Computed values

Formula & Symmetry & Theory & Result & experimental value \\
\hline
Fe5W & P4/mmm & r²SCAN & resistivity times mean free path along worst axis 11.2 ×10⁻¹⁶ Ω m²; spin polarisation of current 20 % & - \\
Cs8I4Cl3F & R-3m & r²SCAN+rVV10 & mean Bader basin volume (Cs) 40.6 Å³; mean Bader basin volume (I) 61.8 Å³; mean Bader basin volume (Cl) 39.4 Å³; mean Bader basin volume (F) 23.1 Å³ & - \\
ThRhSiH & P4/nmm & r²SCAN & plasma frequency 3.18 eV; rms Fermi velocity 3.97 ×10⁵ m/s; resistivity times mean free path 21.6 ×10⁻¹⁶ Ω m²; lowest plasma frequency 3.05 eV; highest plasma frequency 3.24 eV; resistivity times mean free path along best axis 19.5 ×10⁻¹⁶ Ω m² & - \\
TaNi3 & Pmmn & r²SCAN & volume 12.0 Å³ per atom & volume = 12.22 Å³/atom (diffraction) \\